{"compound": "Al2RuW", "space_group": "Ama2", "method": "DFT-PBEsol", "bulk resistivity at room temperature [μΩ·cm]": 128.3}
{"compound": "Be2Cd2S3Se", "space_group": "Amm2", "system": "at 7.5 gigapascals", "method": "optB86b-vdW", "V/N [Å³ per atom]": 18.4}
{"compound": "Cd2HgZnTe4", "space_group": "P3m1", "method": "rMS-RPBEl", "theoretical Eg (direct) [eV]": 0.340}
{"compound": "Ba2CoFeMn2P4", "space_group": "C222", "system": "at 3 gigapascals", "method": "PBEsol+DMFT", "max. long-lived d moment (PM state) [μ_B]": 0.613, "largest instantaneous d-shell magnetic moment [μ_B]": 2.026, "quasiparticle mass enhancement 1/Z": 1.519}
{"compound": "BiCsK2O4", "space_group": "I-42m", "system": "at 5 gigapascals", "method": "DFT-PBEsol", "lowest ω_opt(Γ) (< 0 if imaginary) [cm^-1]": 75.57, "direction-averaged optical dielectric constant": 3.399, "orientationally averaged refractive index in the long-wavelength limit": 1.844, "signed birefringence (nε − nω)": -0.030}
{"compound": "MgHgSn2P4", "space_group": "I-4", "method": "DFT-r2SCAN", "average electron effective mass [mₑ]": 0.09}
{"compound": "cubic GaMn3", "space_group": "Fm-3m", "experiment": "GaMn3 (I4/mmm): ordered moment 3 μB (powder, for Mn, neutron diffraction)", "method": "DFT-PBEsol", "density of states within about 0.2 eV of the Fermi energy [states/eV per atom]": 1.108, "average band velocity magnitude at EF [10⁵ m/s]": 1.511, "maximum local spin moment [μ_B]": 2.549}
{"compound": "Ba2LaTaO6", "space_group": "R-3", "method": "HSEsol", "theoretical energy band gap [eV]": 5.05}
{"compound": "CrV3", "space_group": "Fm-3m", "method": "PET-OMAD-S (machine-learned potential)", "V/N [Å³ per atom]": 12.4}
{"compound": "Z phase (CrNTa)", "system": "(100) in-plane biaxial strain of +0.5%", "method": "HISS", "lowest ω_opt(Γ) (< 0 if imaginary) [cm^-1]": 117.4}
{"compound": "ZB indium phosphide", "system": "[001]–[110] shear strain: +3.6%", "method": "DFT-r2SCAN", "strain energy Es [meV per atom]": 4.778, "shear stress σs [GPa]": 1.650}
{"compound": "AgCuMnS4Sb", "space_group": "I-4", "method": "DFT-r2SCAN", "magnetic moment per atom [μB/atom]": 0.51}
{"compound": "GaInPSb", "space_group": "R3m", "system": "+2.4% uniaxial strain parallel to [0001]", "method": "r²SCAN+rVV10", "theoretical energy band gap [eV]": 0.00}
{"compound": "CsF3Na2", "space_group": "Immm", "method": "DFT-PBEsol", "static dielectric constant ε0": 7.3}
{"compound": "L12 Pd3Pt", "space_group": "Pm-3m", "system": "(001) in-plane biaxial strain of -1%", "method": "DFT-HSE06", "remark": "doubtful", "average band velocity magnitude at EF [10⁵ m/s]": 3.068}
{"compound": "Cd2GeP4Sn", "space_group": "I-4", "system": "(100) in-plane biaxial strain of +1.2%", "method": "DFT-r2SCAN", "strain energy Es [meV per atom]": 2.054, "mean biaxial stress (tension positive) [GPa]": 1.128}
{"compound": "InNi2Si2", "space_group": "I4/mmm", "system": "on the lattice of MgNi2Si2", "method": "DFT-HSE06", "density of states within about 0.2 eV of the Fermi energy [states/eV per atom]": 0.421}
{"compound": "NiPt", "space_group": "R-3m", "system": "(10-10) in-plane biaxial strain of +0.75%", "method": "DFT-r2SCAN", "εzz (z normal to the (10-10) plane) [%]": -0.590}
{"compound": "NbS4Te2W2", "space_group": "Cm", "system": "at 1.5 gigapascals", "method": "r²SCAN+D3(BJ)", "unit-cell edge length a [Å]": 15.87, "lattice parameter b [Å]": 3.339, "lattice parameter c [Å]": 7.357, "ρ_calc [g/cm^3]": 7.724, "average nearest-neighbor distance ⟨dNN⟩ [Å]": 2.478, "distance from tellurium to the closest atom in its first coordination shell [Å]": 2.695}
{"compound": "As2CuO2Y2Zn", "space_group": "P-4m2", "method": "DFT-r2SCAN", "lowest ω_opt(Γ) (< 0 if imaginary) [cm^-1]": 57.66}
{"compound": "F4In2Sn", "space_group": "I4/mmm", "method": "DFT-HSE06", "theoretical Eg (direct) [eV]": 2.769}
{"compound": "IrMoZn", "space_group": "P4mm", "method": "DFT (LDA)", "density of states within about 0.2 eV of the Fermi energy [states/eV per atom]": 0.382}
{"compound": "HgSiSr", "space_group": "P63/mmc", "system": "+1.6% uniaxial strain parallel to [0001]", "method": "SOGGA", "lowest ω_opt(Γ) (< 0 if imaginary) [cm^-1]": 50.36}
{"compound": "AlLaPt2", "space_group": "R-3m", "method": "rSCAN", "density of states within about 0.2 eV of the Fermi energy [states/eV per atom]": 0.539, "average band velocity magnitude at EF [10⁵ m/s]": 5.440}
{"compound": "SeOF2", "space_group": "P1", "method": "optPBE-vdW", "lowest ω_opt(Γ) (< 0 if imaginary) [cm^-1]": 99.58}
{"compound": "HfNSc", "space_group": "P-6m2", "method": "DFT-PBEsol", "remark": "without LO-TO splitting", "highest Γ-point phonon frequency [cm^-1]": 574}
{"compound": "GeMoO2", "space_group": "C2/m", "system": "(010) in-plane biaxial strain of -3%", "method": "MGGAC", "theoretical energy band gap [eV]": 0.00}
{"compound": "Al3O7Ta", "space_group": "C2221", "method": "r²SCAN+rVV10", "remark": "doubtful", "hole eff. mass (directional harmonic avg.) [mₑ]": 1.934}
{"compound": "BeSe2Zn", "space_group": "P3m1", "system": "-4.5% [0001] uniaxial strain, lateral dimensions fixed", "method": "WC", "strain energy Es [meV per atom]": 21.64, "σ_uniaxial (tensile > 0) [GPa]": -7.727}
{"compound": "Mg2O4Pt", "space_group": "Imma", "method": "DFT-HSE06", "theoretical Eg (direct) [eV]": 2.898}
{"compound": "Pd4Se", "space_group": "P-421c", "method": "PET-OMAD-S (machine-learned potential)", "V/N [Å³ per atom]": 15.4}
{"compound": "CSi3Sn4", "space_group": "P3m1", "system": "(0001) in-plane biaxial strain of +0.75%", "method": "DFT-PBEsol", "remark": "without LO-TO splitting", "highest Γ-point phonon frequency [cm^-1]": 532}